Poisson's ratio: theory against experiment

CaHPO4·2H2O (Cc)
- calculated, r2SCAN+rVV10: 0.32
- lab: 0.31 (ultrasonic)

Na2Al2Si3O10·2H2O (Fdd2)
- calculated, r2SCAN meta-GGA: 0.24
- lab: 0.25 (natrolite)

ferroelectric LiTaO3 (R3c)
- calculated, r2SCAN meta-GGA: 0.218
- calculated, DFT (PBEsol): 0.219
- calculated, MACE-MPA-0+D3(BJ) (machine-learned potential): 0.216
- calculated, SevenNet-l3i5+D3(BJ) (machine-learned potential): 0.262
- calculated, DFT (PBE): 0.221
- lab: 0.207 (trigonal, 298 K, Hill average of measured adiabatic single-crystal elastic constants)

AlB2-type HfB2 (P6/mmm)
- calculated, r2SCAN meta-GGA: 0.131
- calculated, HSEsol: 0.122
- calculated, r2SCANh: 0.125
- calculated, PBE0: 0.119
- calculated, DFT (PBE): 0.134
- lab: 0.12 (polycrystal)
- lab: 0.118

fcc Ar
- calculated, HSE06+D3: 0.279
- calculated, PET-OMAD-S+D3(BJ) (machine-learned potential): 0.107
- calculated, PET-OMat-S+D3(BJ) (machine-learned potential): 0.293
- calculated, DFT-LDA: 0.301
- calculated, rVV10: 0.283
- lab: 0.25 (solid, 0 K, sonic)
- lab: 0.261 (solid, 76.8 K, Hill average of single-crystal elastic constants)

PbTiO3 (P4mm)
- calculated, DFT (PBEsol): 0.261
- lab: 0.2 (tetragonal perovskite)

wurtzite ZnO (P63mc)
- calculated, DFT (PBEsol): 0.372
- calculated, PBE0: 0.355
- calculated, DFT-LDA: 0.382
- calculated, HSE06 hybrid DFT: 0.354
- calculated, r2SCAN meta-GGA: 0.372
- lab: 0.35
- lab: 0.358 (single crystal)
- lab: 0.34
- lab: 0.353 (wurtzite, Voigt average from measured single-crystal stiffnesses)

C54-TiSi2
- calculated, r2SCAN meta-GGA: 0.179
- calculated, optB88-vdW: 0.188
- calculated, DFT (PBEsol): 0.189
- calculated, vdW-DF2: 0.17
- calculated, DFT (PBE): 0.188
- lab: 0.188 (single crystal, Hill average of Nakamura's measured elastic constants)
- lab: 0.24

graphite (C) (P63/mmc)
- calculated, GFN1-xTB (tight binding): 0.246
- calculated, rVV10: 0.206
- calculated, rev-vdW-DF2: 0.207
- calculated, DFT-LDA: 0.201
- calculated, r2SCAN+rVV10: 0.21
- lab: 0.31 (graphite, polycrystal, 298 K, isotropic graphite, extrapolated to zero porosity)

sphalerite ZnTe
- calculated, DFT-LDA: 0.296
- calculated, PBE0: 0.281
- calculated, HSE06 hybrid DFT: 0.28
- calculated, PBE+D3(BJ): 0.321
- calculated, DFT (PBEsol): 0.294
- lab: 0.31

rock-salt TiN
- calculated, DFT-LDA: 0.229
- calculated, DFT (PBEsol): 0.227
- calculated, HSE06 hybrid DFT: 0.227
- calculated, PBE0: 0.23
- calculated, DFT (PBE): 0.226
- lab: 0.22 (ceramic)
- lab: 0.25

rock-salt HfC (Fm-3m)
- calculated, DFT-LDA: 0.202
- calculated, rVV10: 0.197
- calculated, PBE0: 0.177
- calculated, AM05: 0.197
- calculated, DFT (PBE): 0.194
- lab: 0.166 (ceramic)
- lab: 0.17 (298 K, approximate value)
- lab: 0.18 (cubic)

rock-salt CaO (Fm-3m)
- calculated, DFT (PBE): 0.215
- calculated, r2SCAN meta-GGA: 0.216
- calculated, DFT-LDA: 0.225
- calculated, PBE0: 0.215
- calculated, DFT (PBEsol): 0.219
- lab: 0.21 (polycrystal, 298 K)

cubic perovskite KMgF3 (Pm-3m)
- calculated, SevenNet-0 (machine-learned potential): 0.241
- calculated, DFT (PBE): 0.234
- lab: 0.234 (perovskite, single crystal, 298 K, Hill average of single-crystal constants, ultrasonic pulse)
- lab: 0.233 (cubic perovskite, 293 K, Hill average of single-crystal elastic constants, ultrasonic pulse)

albite (NaAlSi3O8)
- calculated, r2SCAN meta-GGA: 0.25
- lab: 0.27 (albite)

hcp Tl
- calculated, HSE06 hybrid DFT: 0.378
- calculated, DFT-LDA: 0.425
- calculated, r2SCAN meta-GGA: 0.417
- calculated, revPBE+D3(BJ): 0.39
- calculated, DFT (PBE): 0.409
- lab: 0.45 (polycrystal, 295 K)
- lab: 0.454 (hcp)
- lab: 0.428 (single crystal, Hill average of measured single-crystal constants)